Simulation summary

C18H12N4 (space group P-1) by HSE06+D3 => lattice parameter a 6.402 angstrom, b-axis lattice constant 7.489 angstrom, c-axis lattice parameter 8.149 angstrom, mass density 1.282 g cm⁻³, average nearest-neighbor distance 1.140 angstrom, shortest center-to-vertex distance in the H coordination polyhedron 1.081 angstrom [measured: a = 6.389, b = 7.608, c = 8.311 Å (single crystal, 295 K, single-crystal X-ray diffraction, on the paper's own axes)]
Bi2Li2Th (space group P-3m1) by HSE06 hybrid DFT => lattice parameter a 4.631 angstrom, c-axis lattice parameter 7.587 angstrom, mass density 7.824 g cm⁻³, average nearest-neighbor distance 2.931 angstrom, shortest center-to-vertex distance in the Li coordination polyhedron 2.853 angstrom, maximum first-shell Li–neighbour separation r_max 3.295 angstrom
ordered InGaSn0.5Ge0.5Se3 (space group Amm2), +1.5% (001) biaxial strain by r2SCAN meta-GGA => lattice parameter a 5.779 angstrom, b-axis lattice constant 5.772 angstrom, c-axis lattice parameter 17.34 angstrom, mass density 5.939 g cm⁻³, average nearest-neighbor distance 2.789 angstrom, shortest center-to-vertex distance in the In coordination polyhedron 2.878 angstrom
BiLa3Se2 (space group P-3m1), +1.5% (0001) biaxial strain by r2SCAN meta-GGA => lattice parameter a 4.525 angstrom, c-axis lattice parameter 10.66 angstrom, mass density 6.884 g cm⁻³, average nearest-neighbor distance 3.134 angstrom, shortest center-to-vertex distance in the Bi coordination polyhedron 3.269 angstrom, maximum first-shell Bi–neighbour separation r_max 3.269 angstrom
CoO2Pt (space group R-3m), uniaxial strain ε = -2% along [1-100] by r2SCAN meta-GGA => lattice parameter a 2.785 angstrom, c-axis lattice parameter 17.85 angstrom, mass density 11.72 g cm⁻³, average nearest-neighbor distance 1.912 angstrom, shortest center-to-vertex distance in the Co coordination polyhedron 1.882 angstrom, maximum first-shell Co–neighbour separation r_max 1.894 angstrom [measured: unstrained CoO2Pt (delafossite, R-3m): a = 2.823, c = 17.808 Å (hexagonal setting, powder XRD)]
ZnAc2O4 (space group I4/mmm), -1% biaxial strain in the (001) plane by HSE06 hybrid DFT => lattice parameter a 3.921 angstrom, c-axis lattice parameter 13.34 angstrom, mass density 9.451 g cm⁻³, average nearest-neighbor distance 2.225 angstrom, shortest center-to-vertex distance in the O coordination polyhedron 1.960 angstrom, maximum first-shell O–neighbour separation r_max 2.468 angstrom
CoPt7 (space group Fm-3m), spin polarization neglected by GGA-PBEsol => lattice parameter a 7.739 angstrom, mass density 20.42 g cm⁻³, average nearest-neighbor distance 2.736 angstrom
Ru4Si6Y (space group I-42m), uniaxial strain ε = -1.5% along [110] by r2SCAN meta-GGA => lattice parameter a 6.293 angstrom, c-axis lattice parameter 8.876 angstrom, mass density 6.254 g cm⁻³, average nearest-neighbor distance 2.386 angstrom, shortest center-to-vertex distance in the Y coordination polyhedron 2.994 angstrom, maximum first-shell Y–neighbour separation r_max 3.347 angstrom
Ag2CaGeS4 (space group I-42m), uniaxial strain ε = -1% along [001] by HSE06 hybrid DFT => lattice parameter a 7.011 angstrom, c-axis lattice parameter 7.101 angstrom, mass density 4.345 g cm⁻³, average nearest-neighbor distance 2.397 angstrom, shortest center-to-vertex distance in the S coordination polyhedron 2.211 angstrom, maximum first-shell S–neighbour separation r_max 2.211 angstrom
As2In4NP (space group P3m1), at a pressure of 2 GPa by r2SCAN meta-GGA => lattice parameter a 4.048 angstrom, c-axis lattice parameter 13.37 angstrom, mass density 5.727 g cm⁻³, average nearest-neighbor distance 2.419 angstrom
Cl2Cu, nanosheet, in-plane uniaxial ε = -1.2%, ⊥ shortest lattice translation by r2SCAN meta-GGA => lattice parameter a 3.307 angstrom, b-axis lattice constant 6.811 angstrom, average nearest-neighbor distance 2.280 angstrom, vertical height h between the lowest and highest atoms 2.729 angstrom, shortest center-to-vertex distance in the Cl coordination polyhedron 2.280 angstrom, maximum first-shell Cl–neighbour separation r_max 2.280 angstrom
C2Cl16Si6 (space group P-1), at a pressure of 4.5 GPa by r2SCAN+D3(BJ) => lattice parameter a 7.996 angstrom, b-axis lattice constant 8.367 angstrom, c-axis lattice parameter 8.517 angstrom, mass density 2.588 g cm⁻³, average nearest-neighbor distance 1.968 angstrom, shortest center-to-vertex distance in the Cl coordination polyhedron 2.001 angstrom
C11H8BrN3O (space group P-1), at a pressure of 4 GPa by HSE06+D3 => lattice parameter a 5.551 angstrom, b-axis lattice constant 6.741 angstrom, c-axis lattice parameter 12.81 angstrom, mass density 2.148 g cm⁻³, average nearest-neighbor distance 1.175 angstrom, shortest center-to-vertex distance in the Br coordination polyhedron 1.870 angstrom [measured: C11H8BrN3O (P-1): a = 5.84, b = 7.332, c = 13.336 Å (single crystal, 120 K, single-crystal X-ray diffraction, on the paper's own axes)]
CsMoSO6 (space group P312) by r2SCAN meta-GGA => lattice parameter a 4.957 angstrom, c-axis lattice parameter 6.664 angstrom, mass density 4.179 g cm⁻³, average nearest-neighbor distance 1.866 angstrom
O2SYb2 (space group P-3m1), at a pressure of 12 GPa by HSE06 hybrid DFT => lattice parameter a 3.607 angstrom, c-axis lattice parameter 6.289 angstrom, mass density 9.611 g cm⁻³, average nearest-neighbor distance 2.271 angstrom, shortest center-to-vertex distance in the S coordination polyhedron 2.732 angstrom, maximum first-shell S–neighbour separation r_max 2.732 angstrom [measured: O2SYb2 (La2O3 type, P-3m1) at ambient pressure: a = 3.723, c = 6.503 Å; O2SYb2 (P-3m1) at ambient pressure: density 8.69 g/cm³ (X-ray)]
Cr8Ir (space group I4/mmm), uniaxial strain ε = +3% along [001] by r2SCAN meta-GGA => lattice parameter a 8.525 angstrom, c-axis lattice parameter 2.928 angstrom, mass density 9.493 g cm⁻³, average nearest-neighbor distance 2.411 angstrom, shortest center-to-vertex distance in the Ir coordination polyhedron 2.572 angstrom, maximum first-shell Ir–neighbour separation r_max 2.928 angstrom
rocksaline MgMoN2, uniaxial strain ε = +1% along [11-20] by HSE06 hybrid DFT => lattice parameter a 2.894 angstrom, c-axis lattice parameter 10.48 angstrom, mass density 6.436 g cm⁻³, average nearest-neighbor distance 2.108 angstrom, shortest center-to-vertex distance in the Mg coordination polyhedron 2.142 angstrom, maximum first-shell Mg–neighbour separation r_max 2.153 angstrom [measured: unstrained MgMoN2 (P63/mmc): a = 2.911, c = 10.55 Å (298 K, diffraction)]
ordered Cd0.5Zn0.5Se0.75Te0.25 (space group C2), +0.5% (001) biaxial strain by HSE06 hybrid DFT => lattice parameter a 13.41 angstrom, b-axis lattice constant 6.074 angstrom, c-axis lattice parameter 6.021 angstrom, mass density 5.447 g cm⁻³, average nearest-neighbor distance 2.550 angstrom, shortest center-to-vertex distance in the Zn coordination polyhedron 2.485 angstrom
RuB (space group P-6m2), at 4.5 GPa by r2SCAN meta-GGA => lattice parameter a 2.845 angstrom, c-axis lattice parameter 2.837 angstrom, mass density 9.342 g cm⁻³, average nearest-neighbor distance 2.170 angstrom, shortest center-to-vertex distance in the B coordination polyhedron 2.170 angstrom, maximum first-shell B–neighbour separation r_max 2.170 angstrom [measured: RuB (WC type, P-6m2) at ambient pressure: a = 2.852, c = 2.855 Å]
Co4Hf3V (space group P4/mmm), -2% (001) biaxial strain by GGA-PBEsol => lattice parameter a 3.008 angstrom, c-axis lattice parameter 12.53 angstrom, mass density 12.04 g cm⁻³, average nearest-neighbor distance 2.609 angstrom, shortest center-to-vertex distance in the V coordination polyhedron 2.495 angstrom, maximum first-shell V–neighbour separation r_max 2.495 angstrom
stibnite S3Sb2 (space group Pnma), uniaxial strain ε = -1.5% along [001] by r2SCAN+D3(BJ) => lattice parameter a 11.49 angstrom, b-axis lattice constant 3.848 angstrom, c-axis lattice parameter 10.99 angstrom, mass density 4.647 g cm⁻³, average nearest-neighbor distance 2.512 angstrom, shortest center-to-vertex distance in the Sb coordination polyhedron 2.471 angstrom [measured: S3Sb2 (Pnma): a = 11.299, b = 3.831, c = 11.227 Å (diffraction, on the paper's own axes); unstrained S3Sb2 (stibnite, Pnma): density 4.57 g/cm³ (298 K)]
BaRhBiO6 (space group P312) by r2SCAN meta-GGA => lattice parameter a 5.435 angstrom, c-axis lattice parameter 5.722 angstrom, mass density 6.186 g cm⁻³, average nearest-neighbor distance 2.057 angstrom
C6H9N3S2 (space group P2_1) by rVV10 => lattice parameter a 6.063 angstrom, b-axis lattice constant 7.411 angstrom, c-axis lattice parameter 10.29 angstrom, mass density 1.346 g cm⁻³, average nearest-neighbor distance 1.186 angstrom, ∠(a, c) of the conventional cell 91.85 deg
CrCsTe2 (space group R3m), at a pressure of 1 GPa by GGA-PBEsol => lattice parameter a 4.089 angstrom, c-axis lattice parameter 25.11 angstrom, mass density 6.032 g cm⁻³, average nearest-neighbor distance 2.962 angstrom, shortest center-to-vertex distance in the Te coordination polyhedron 2.732 angstrom, maximum first-shell Te–neighbour separation r_max 2.741 angstrom